How well do first-principles methods describe C5H3ClN2O2 (P21/c)?

Volume
- measured: 12.15 Å³/atom (293 K, diffraction)
- calculated, r2SCAN+rVV10: 11.21 Å³/atom